Simulation summary

| Crystal | Symmetry | System | observed | Theory | Remark | Result |
|---|---|---|---|---|---|---|
| In2S2Te | R3m | -2.25% uniaxial strain along [0001], other dimensions held | - | HSE06+D3(BJ) | - | near-Fermi-level density of states (DOS, window half-width ≈ 0.2 eV) 0.161 states/eV per atom |
| Hf4CdGaN2 | P-6m2 | - | - | rSCAN | - | near-Fermi-level density of states (DOS, window half-width ≈ 0.2 eV) 0.326 states/eV per atom |
| La6HfSc2 | C2/m | C2/m order with 67% unlike pairs | - | r2SCAN-L | doubtful: it includes the strain energy of another functional's geometry | ΔE_f 0.15 eV per atom |
| Na2BePbP2 | P3m1 | -3% biaxial strain in the (0001) plane, other dimensions held | - | B1WC | - | calculated direct band gap 1.165 eV; strain energy per atom 19.57 meV atom⁻¹; mean biaxial stress (tension positive) -4.981 GPa |
| ordered AlP0.25As0.25Sb0.5 | I-42m | - | - | HSE06 | - | calculated electronic band gap 1.60 eV |
| BaRhSi | P213 | -3% biaxial strain in the (110) plane, other dimensions held | - | CHGNet 0.3.0 (machine-learned potential) | - | strain energy per atom 19.80 meV atom⁻¹; mean biaxial stress (tension positive) -4.460 GPa |
| SbSe2 | C2/m | - | - | r2SCAN+D3(BJ) | - | volume per atom 27.4 Å3/atom |
| SnP | Cmc21 | - | SnP (hexagonal): density 4.98 g/cm³ (298 K) | r2SCAN+D3(BJ) | - | density 4.718 g/cc; average nearest-neighbor distance 2.538 angstrom; unit-cell edge length a 3.905 angstrom; b-axis length 23.51 angstrom; unit-cell parameter c 13.77 angstrom; mean Sn-site bond distance (CN = 4) 2.618 angstrom |
| Co2Au3In2Bi | Pmm2 | at 4 GPa | - | PBEsol | - | volume per atom 17.8 Å3/atom |
| ilmenite cadmium titanate | - | - | CdTiO3 (R-3): band gap 3.98 eV (film, 125.07 nm, UV-Vis transmission) | LDA+U | - | calculated direct band gap 3.215 eV |
| ordered In0.25Ga0.5Al0.25As | I-4 | on the lattice of InGa2AlP4 | - | r²SCAN | - | calculated electronic band gap 1.63 eV |
| Sr2AlBiO6 | I4/m | - | - | r²SCAN | doubtful | hole conductivity effective mass (directional harmonic mean) 1.276 m_e |
| monoclinic cobalt monogermanide | - | - | - | r2SCAN+rVV10 | - | near-Fermi-level density of states (DOS, window half-width ≈ 0.2 eV) 0.504 states/eV per atom |
| β-cristobalite SiO2 | I-42d | - | SiO2 (P3221): volume 12.55 Å³/atom (diffraction) | LDA | - | volume per atom 13.0 Å3/atom |
| NaZnI3 | C2/m | - | - | rev-vdW-DF2 | - | conduction-band effective mass 0.27 m_e |
| Pd9CuSn2 | P4/mmm | +2% uniaxial strain along [110], other dimensions held | - | PET-OMat-S (machine-learned potential) | - | strain energy per atom 3.881 meV atom⁻¹; σ_uniaxial (tensile > 0) 3.782 GPa |